Calculated properties

formula  symmetry  case  theory  remark  top zone-centre optical mode [1/cm]  experiment
beta-NaFeO2-type ZnGeN₂  -  +2.25% biaxial strain parallel to (001), zero out-of-plane strain  DFT-r2SCAN  without LO-TO splitting  753  unstrained ZnGeN2 (Pna21): highest zone-centre phonon 785.9 cm⁻¹ (single crystal, polarized micro-Raman)
CoGe  Pnma  -  DFT-PBEsol  without LO-TO splitting  305  -
cubic CdSe  F-43m  +3% axial strain along [110] at fixed cross-section  bond-order (force field)  without LO-TO splitting  218  unstrained CdSe (zincblende, F-43m): zone-centre TO phonon 169 cm⁻¹ (300 K)
CdNi₄Yb  F-43m  biaxially strained by -1% in the (111) plane  DFT-PBEsol  without LO-TO splitting  324  -